Computed values

Formula, Symmetry, Case, measured, Theory, Remark, Result
wurtzite-derived magnesium germanium nitride (100) surface, -, 8.3 Å film, -, PBE, -, ionization energy 4.8 eV
rhombohedral Ge3Si3N8, "R-3m, rhombohedral", -, -, B3LYP, -, theoretical band gap Eg 4.4 eV
Ge2SSe, -, "neutral S on the Se site (S_{Se}) in a sheet, 36-atom cell", -, LDA, -, conduction band minimum below the vacuum level 3.5 eV
tetragonal ZrCd2, "I4/mmm, tetragonal", -, -, PBEsol, -, "near-Fermi-level density of states (DOS, window half-width ≈ 0.2 eV) 0.631 states/eV per atom; avg. Fermi velocity vF 5.449 10⁵ m/s"
triclinic SiGe3S4Se4, "P1, triclinic", -, -, PBE0@PBE, -, theoretical band gap Eg 3.0 eV
Mg2SiO4, Fd-3m, -, volume 9.36 Å³/atom (diffraction), PBE, -, V/N 10 Å³/atom
rhombohedral InGaSSe, "R3m, rhombohedral", "nanosheet, 3 layers", -, PBE+D3(BJ), doubtful, conduction band minimum below the vacuum level 4.0 eV
PbSbO2Br, I4mm, "(100) surface, 3.9 Å film", "bulk PbSbO2Br (alloy, I4/mmm): band gap 2.67 eV (UV/Vis diffuse reflectance)", HSE06@PBE, -, theoretical minimum vertical band gap 3.550 eV
Pt2CdZn, -, "(110) film, about 8 Å thick, with Li for the outermost Cd", -, PBEsol, -, work function 4.4 eV
orthorhombic Fe3Pd (010) surface, "Cmmm, orthorhombic", 6.3 Å film, -, WC, doubtful: it includes the strain energy of another functional's geometry, E_surf 2.3 J m-2
monoclinic AlIn2GaN4, "Pm, monoclinic", -, -, PET-MAD-S 1.6 (machine-learned potential), -, compression modulus 163 GPa
rhombohedral Pb2SSe, "R-3m, rhombohedral", -, "PbS0.5Se0.5 (alloy, Fm-3m): band gap 0.33 eV (300 K)", HSE03, -, theoretical width of the largest electronic gap close to EF 0.802 eV; theoretical E_gap (HOMO-LUMO) 0.802 eV
orthorhombic platinum silicide, -, -, -, RPBE, -, "near-Fermi-level density of states (DOS, window half-width ≈ 0.2 eV) 0.245 states/eV per atom"
tetragonal Cu4TiS4 (001) surface, "I-42m, tetragonal", 5.2 Å film, -, PET-OMAD-S+D3(BJ) (machine-learned potential), -, E_surf 0.9 J m-2
monoclinic InGaSbAs, "Pm, monoclinic", -, -, PBE, -, D_calc 5.290 g/cc; mean nearest-neighbour distance 2.632 Å; unit cell dimension a 7.601 Å; lattice parameter b 4.387 Å; cell length c 14.57 Å; conventional-cell β 99.91 deg
Al3GaSbAs3, R3m, -, -, revPBE, -, "reciprocal of the direction-averaged inverse hole effective mass 0.146 mₑ; E_mix (ref. Al3GaSb4 and Al3GaAs4, both P-43m) 25.59 meV/atom"
hexagonal MgAu2Al (10-10) surface, "P63/mmc, hexagonal", 7.6 Å film, -, PBE, doubtful, "near-Fermi-level density of states (DOS, window half-width ≈ 0.2 eV) 0.386 states/eV per atom"
monoclinic InGaAlP3, "Cm, monoclinic", "neutral P monovacancy (V_{P}) (next to 1 Al, 1 Ga and 2 In), 36-atom cell, from the pure elements", -, PBE, -, formation energy 2.8 eV
cassiterite (tin dioxide), -, "(100) surface plane, 7.2 Å film", -, LDA, doubtful: it includes the strain energy of another functional's geometry, E_surf 1.6 J m-2
rhombohedral AgAl, "R-3m, rhombohedral", -, -, PBEsol, -, V/N 16 Å³/atom
pretulite (scandium phosphate), -, "(110) surface plane, 9.3 Å film", bulk ScPO4 (I41/amd): band gap 7.2 eV, PBE, -, theoretical band gap Eg 4.3 eV
rhombohedral YLuZn17, "R3m, rhombohedral", -, -, PET-OMat-S (machine-learned potential), -, transverse wave speed cT in a polycrystalline solid 2.411 km/s; elastic-constant Debye temperature TD 316.9 K
rhombohedral Hf2Zr2CN3, "R3m, rhombohedral", "O incorporated on the N sublattice (O_{N}) (next to 3 Hf and 3 Zr), 1 in 12", -, PBE, -, energy of substitution -1.3 eV
orthorhombic Al2PAs, "Pmn21, orthorhombic", -, -, PBEsol, -, V/N 22 Å³/atom